{"compound": "CrN (chromium(III) nitride)", "space_group": "I4/mmm", "system": "-2% uniaxial strain along [100]", "method": "PBEsol", "electronic DOS in a window of about ±0.4 eV centered on the Fermi energy [states/eV per atom]": 0.764, "largest on-site spin moment [Bohr magnetons]": 2.093, "strain-induced change in total energy [meV/atom]": 3.737, "uniaxial stress (+ tensile, − compressive) [GPa]": -6.469, "expt.": "unstrained CrN (phase not stated): ordered moment 2.36 μB (for Cr, 4.2 K, low-temperature distorted phase, neutron diffraction)"}
{"compound": "Pt4Rh2NiAl7", "space_group": "C2/m", "method": "LDA", "electronic DOS in a window of about ±0.4 eV centered on the Fermi energy [states/eV per atom]": 0.413}
{"compound": "Ba3Sr2CaPd3Ag3", "space_group": "C2", "system": "-2% biaxial strain in the (100) plane", "method": "TM", "electronic DOS in a window of about ±0.4 eV centered on the Fermi energy [states/eV per atom]": 0.532}
{"compound": "intermetallic Mo6Pt7", "space_group": "R-3m", "system": "on the lattice of Ta6Pt7", "method": "OFR2", "electronic DOS in a window of about ±0.4 eV centered on the Fermi energy [states/eV per atom]": 0.932}
{"compound": "intermetallic Ni5Cu3In4", "space_group": "P3m1", "method": "SCAN", "electronic DOS in a window of about ±0.4 eV centered on the Fermi energy [states/eV per atom]": 0.543}
{"compound": "yttrium nickel boride YNi4B", "space_group": "P6/mmm", "system": "at 5 GPa", "method": "r²SCAN", "electronic DOS in a window of about ±0.4 eV centered on the Fermi energy [states/eV per atom]": 0.534}
{"compound": "Ni6SiGe", "space_group": "R-3m", "system": "+1.5% uniaxial strain along [0001]", "method": "r²SCAN", "electronic DOS in a window of about ±0.4 eV centered on the Fermi energy [states/eV per atom]": 0.635, "strain-induced change in total energy [meV/atom]": 2.358, "uniaxial stress (+ tensile, − compressive) [GPa]": 4.720}
{"compound": "intermetallic CoPt3", "space_group": "C2/m", "system": "spins up-up-down", "method": "LDA", "electronic DOS in a window of about ±0.4 eV centered on the Fermi energy [states/eV per atom]": 1.371, "degree of spin polarisation around E_F [%]": -9.15, "largest on-site spin moment [Bohr magnetons]": 1.820, "relative energy vs. the run started with all spins parallel [meV per Co atom]": 46.31, "expt.": "CoPt3 (Pm-3m): ordered moment 1.64 μB (for Co, polarized neutron diffraction)"}